DFT results

Task: estimate the revTPSS result for TaSc2Mg2 (I4/mmm, #139) (remark: doubtful: it includes the strain energy of another functional's geometry).
Answer: formation energy from the elements 0.0 eV/atom

Task: estimate the HSE06 result for Ag2CdSiS3Te (Cm) (+0.8% biaxial strain in the (001) plane).
Answer: cell length a 8.319 Å, length of lattice vector b 8.040 Å, c-axis length 7.128 Å, mass density 4.891 g/cc, mean nearest-neighbour distance 2.348 Å and shortest Te–X distance (X in the first shell) 2.515 Å

Task: estimate the PET-OMat-S (machine-learned potential) result for PbRuLaSi (P21/m, #11) (uniaxially strained by +2% along [010], zero transverse strain).
Answer: total energy per atom referenced to zero strain 4.029 meV atom⁻¹ and tension-positive uniaxial stress 2.749 GPa

Task: estimate the rVV10 result for C17H22B10 (P-1, #2) (P = 1.5 GPa).
Answer: length of lattice vector b 11.47 Å, mass density 1.368 g/cc, mean nearest-neighbour distance 1.169 Å, shortest H–X distance (X in the first shell) 1.084 Å and d_max from H to its first coordination shell 1.189 Å
Experiment gives C17H22B10 (P-1) a = 6.971, b = 11.76, c = 12.98 Å (single crystal, 293 K, single-crystal X-ray diffraction, on the paper's own axes).

Task: estimate the LDA result for CaNiCoC2 (I-4m2).
Answer: mean density of states in a window of roughly ±0.2 eV centred on EF 0.671 states/eV per atom

Task: estimate the optB88-vdW result for Ca2Rh (I4/mcm).
Answer: mean atomic volume 25 A^3/atom

Q: What does GGA-PBEsol give for ZnCdMg2O4 (P3m1, #156) (remark: doubtful)?
A: The average electronic part of the relative permittivity is 4.459 and the mean long-wavelength refractive index is 2.112.

Task: estimate the PET-OMat-S (machine-learned potential) result for Pt7Fe2Mn5 (P4/mmm, #123) (remark: not the ground state).
Answer: formation energy from the elements -0.3 eV/atom

Q: What does GGA-PBEsol give for IrRu7 (Fm-3m)?
A: The mean atomic volume is 13 A^3/atom.

Task: estimate the HSE06 result for Ga2PdF8 (C2/m, #12) (P = 1 GPa).
Answer: calculated smallest valence-to-conduction band gap at the same k-point 2.847 eV

Task: estimate the r²SCAN result for Al4GaP2As3 (I-4m2, #119).
Answer: polycrystalline transverse sound velocity 3.723 km/s and Debye temperature from elastic constants 440.2 K

Q: What does GGA-PBEsol give for Co2Pb5 (R-3m)?
A: The lowest Γ-point phonon frequency excluding acoustic modes (imaginary reported as negative) is 55.00 cm-1.